Calculated properties

K₂Ti₆O₁₂S (C2/m); r2SCAN+rVV10; E_form -3.08 eV/atom
LiCoF₄ (I4₁md), transition: Néel; r2SCAN+U fit to orders, Monte Carlo; Néel temperature T_N from a fit to the energies of magnetic orderings 72 K [measured: LiCoF4 (P21/c): Néel temperature = 150 K (by neutron diffraction, on a powder)]
IrTcF₈ (C2/c); r2SCAN; calculated density 5.70 g/cm3; E_coh per atom 3.97 eV/atom
CaTiO₃ (P4mm); r2SCAN; theoretical minimum vertical gap between the valence and conduction bands 3.31 eV [measured: CaTiO3 (orthorhombic perovskite, Pnma): smallest direct gap = 3.5 eV (Gamma-Gamma, approximate)]